formula  space group  theory  result  expt.
AlGa2B3N6  P-62m, No. 189  SOGGA  theoretical minimum direct band gap 1.903 eV  -
Zn3CdO4  P-4m2, No. 115  PBE0  theoretical band-gap energy 2.49 eV  Zn3CdO4 (alloy, P63mc): band gap 2.46 eV (film, near-band-edge luminescence)
HgCdBe6Te8  F-43m, No. 216  DFT-HSE06  calculated density 5.682 g/cm3; mean nearest-neighbour distance 2.517 Å; cell length a 11.75 Å; average distance from the Te site to the atoms in its nearest-neighbour shell 2.522 Å  -
Na2CsAs  Pmmn, No. 59  DFT-HSE06  cell length a 5.103 Å; cell length b 7.116 Å; lattice parameter c 7.491 Å; calculated density 3.099 g/cm3; mean nearest-neighbour distance 3.206 Å; closest interatomic contact involving sodium 2.992 Å  -